| Compound | Symmetry | Case | Functional | Calculated smallest direct gap [eV] | experiment |
|---|---|---|---|---|---|
| SiO2 | P6222, #180 | biaxially strained by -1.5% in the (10-10) plane | HSE06@PBE | 7.652 | unstrained SiO2 (P42/mnm): optical gap = 8.75 eV (single crystal, 290 K, optical absorption threshold) |
| Y2Al5GaN8 | P4/mmm | - | GGA-PBE | 1.848 | - |